Simulation summary

Crystal  Symmetry  Case  expt.  Functional  Remark  Average volume per atom [Å^3/atom]
InB$_3$Sb$_2$As$_2$  Amm2  (001)-plane biaxial strain: -4.5%  -  HSE06  -  18.1
Y2O2Te  I4/mmm  +1.6% uniaxial strain along [100]  -  SevenNet-l3i5 (machine-learned potential)  -  19.8
Ti$_4$Si$_3$GeSe$_4$  I-42m  -  -  OFR2  -  16.2
calcium thioaluminate  I422  -  -  MACE-MPA-0+D3(BJ) (machine-learned potential)  -  21.1
Cu2Al2SeSTe2  C2  -  -  optB88-vdW  -  24.3
Be$_2$Zn$_3$SSe$_4$  R3m  under an applied pressure of 2 GPa  -  HSE06  -  19.5
CdRh$_2$In  Fm-3m  -  -  rMS-RPBEl  -  16.4
cesium iodide  P6$_3$/mmc  -  CsI (Pm-3m): volume = 47.62 Å³/atom (diffraction)  LDA  -  64.6
HfZrTiS6  P3m1  -  -  r²SCAN+D3(BJ)  -  21.4
YPd$_6$Al  P4/mmm  -  -  AM05  -  15.4
BaSr$_2$O$_3$  P-3m1  -  -  r²SCAN-L  -  18.5
MgYScPt$_2$  F222  -  -  PET-MAD-S 1.6 (machine-learned potential)  -  20.7
Ba$_2$C$_2$Te  C2/m  -  -  GGA-PBEsol  -  30.1
ordered Sc$_{0.5}$Al$_{0.5}$N  P4/mmm  (001)-plane biaxial strain: +1.2%  -  WC  -  10.1
YHfB$_4$  P6/mmm  periodic 1/1 multilayer  -  HSE06  -  10.8
MgZrIrTl  F-43m  -  -  HSE06  -  18.1
Pd$_4$Au$_4$Ge  I4/mmm  -  -  HSE06  -  16.3
Ca2IrCuN2  Pmmm  -  -  HSE06  -  16.1
MoIr3Al2  P4/mmm  -  -  optPBE-vdW  -  14.3
SnPbSeTe  Pmm2  -  -  MS1  -  31.5
Ni$_3$In$_2$Se$_2$ shandite  -  (11-20)-plane biaxial strain: -1.5%  -  HSE06  -  16.9
BaCuBSe3  C2/m  -  -  GGA-PBEsol  -  23.4
TiAg$_2$Au  I4/mmm  -  -  HSEsol  -  16.5
YScAlN$_3$  P3m1  -0.8% uniaxial strain parallel to [1-100]  -  GGA-PBEsol  -  11.2
TaRhPdAg  Pmmm  -  -  HSE06  -  15.5
Ti$_2$BC  Amm2  -  -  GGA-PBEsol  -  9.6
Ti$_2$NbC$_2$  C2/c  -  -  r²SCAN  -  12.5
Ba$_2$AuP  Fm-3m  (111)-plane biaxial strain: +1.5%  -  MACE-MPA-0 (machine-learned potential)  -  31.9
ordered Ga$_{0.5}$Al$_{0.5}$Sb  Pmm2  -  -  GGA-PBEsol  -  28.9
ordered Al$_{0.5}$In$_{1.5}$O$_3$  R3  -  -  SevenNet-0 (machine-learned potential)  -  12.0
CaYC$_4$  Cmmm  -  -  GGA-PBEsol  -  14.1
Sc$_3$CoNi$_2$  P4/mmm  -  -  r²SCAN  doubtful  15.6